First-principles data

At the optB88-vdW level, tetragonal Cs2TeF4Cl2 [I4/mmm] shows a cell volume per atom of 29.6 Å³ per atom.
At the r²SCAN level, tetragonal Ca2Ag [I4/mcm] shows a cell volume per atom of 31.1 Å³ per atom.
According to PET-OMAD-S (machine-learned potential), rhombohedral In4AsSb3 [R3m] has a cell volume per atom of 33.0 Å³ per atom.
According to LDA, LaSnC [P4/nmm] has a cell volume per atom of 22.5 Å³ per atom.
At the PBEsol level, orthorhombic TiSiO4 [Cmmm] (at a pressure of 10 GPa) shows a cell volume per atom of 8.8 Å³ per atom.
At the HISS level, rhombohedral AlFeB2O6 [R-3] (remark: not the ground state) shows a cell volume per atom of 8.3 Å³ per atom.
At the WC level, trigonal Ga2PAs [P3m1] (-0.5% isotropic strain within the (0001) plane) shows a cell volume per atom of 21.6 Å³ per atom.
According to SevenNet-l3i5+D3(BJ) (machine-learned potential), orthorhombic Al2NP [Pmc21] (uniaxial strain ε = -4.5% along [010]) has a cell volume per atom of 13.9 Å³ per atom.
According to SOGGA11, V6InSb [Pm-3] has a cell volume per atom of 16.0 Å³ per atom.
At the r²SCAN level, FePdPt2 [P4/mmm] (+0.75% uniaxial strain along [110]) shows a cell volume per atom of 14.6 Å³ per atom.
At the r²SCAN+SOC level, rhombohedral NaAg2YCl6 [R-3] shows a cell volume per atom of 26.0 Å³ per atom.
According to vdW-DF3-opt1, wurtzite-derived Mg2SbN3 has a cell volume per atom of 13.6 Å³ per atom.
At the rVV10 level, monoclinic Nb3VO10 [Pm] shows a cell volume per atom of 12.7 Å³ per atom.
According to r²SCAN, Ca2CuO3 [Immm] has a cell volume per atom of 12.4 Å³ per atom. In the lab, it shows a volume of 12.56 Å³/atom (diffraction).
According to r²SCAN, MgO [P63/m] has a cell volume per atom of 14.2 Å³ per atom. When MgO (Fm-3m) is measured, the volume is 9.35 Å³/atom (300 K, diffraction).
At the BEEF-vdW level, Rb2SiF2Cl4 [C2/m] shows a cell volume per atom of 26.6 Å³ per atom.
At the HSEsol+SOC level, orthorhombic WNi [Pmma] shows a cell volume per atom of 12.7 Å³ per atom.
At the HSE06 level, NbWSiC3 [P3m1] (-0.8% biaxial strain in the (10-10) plane) shows a cell volume per atom of 12.1 Å³ per atom.
According to r²SCAN, orthorhombic Zn2PbO4 [Cmmm] has a cell volume per atom of 12.6 Å³ per atom.
At the HSE06 level, Ba2CaNbO6 [C2/m] (-3% uniaxial strain along [100]) shows a cell volume per atom of 15.1 Å³ per atom.
At the PBEsol level, tetragonal NbMo2 [P4/mmm] shows a cell volume per atom of 16.0 Å³ per atom.
At the r²SCAN+SOC level, trigonal ScGa4AlP6 [P3m1] shows a cell volume per atom of 21.2 Å³ per atom.
According to PBEsol, rhombohedral TiInSeS [R3m] has a cell volume per atom of 20.6 Å³ per atom.
According to PET-OMat-S (machine-learned potential), trigonal B4NP2Sb [P3m1] has a cell volume per atom of 11.9 Å³ per atom.